Calculated properties

At the PBE level, MgHgZn2S4 (space group P3m1) shows a length of lattice vector a of 3.976 Å, a lattice constant c of 13.15 Å, a ρ of 4.464 g/cm3 and a mean nearest-neighbour distance of 2.411 Å.

In experiments on MnS2 (Pa-3), the volume is 18.76 Å³/atom (diffraction). At the PET-OMat-S (machine-learned potential) level, MnS2 (space group Fd-3m) shows a V/N of 18.4 A^3/atom.

According to r2SCAN, an atomically thin sheet of Hf2SnS3Se3 (under an in-plane biaxial strain of -3%) has a mean nearest-neighbour distance of 2.564 Å, a vertical distance between the top and bottom atoms of 3.451 Å, a shortest center-to-vertex distance in the Hf coordination polyhedron of 2.501 Å and a largest Hf–ligand distance in the first coordination shell of 2.648 Å.

According to r²SCAN+rVV10, HgGe2SnTe5 (space group P3m1) has an average DOS within approximately ±0.2 eV of the Fermi level of 0.517 states/eV per atom.

At the r2SCAN level, ordered BeTe0.75Se0.25 (space group P-43m) shows a hole conductivity effective mass (directional harmonic mean) of 0.301 m_0.

According to PET-OMAD-S (machine-learned potential), Li2AuAgSn2 (space group P-6m2) (under biaxial strain of +1% in the (0001) plane) has an energy relative to the unstrained structure of 1.908 meV per atom and an avg. in-plane stress (+ = tension) of 1.569 GPa.

At the revPBE level, NiPdRh4S8 (space group F-43m) shows an average DOS within approximately ±0.4 eV of the Fermi level of 0.633 states/eV per atom.

According to LDA, WMoSTe3 (space group P3m1) (+1% [11-20] uniaxial strain) has a theoretical E_g (direct) of 0.728 eV.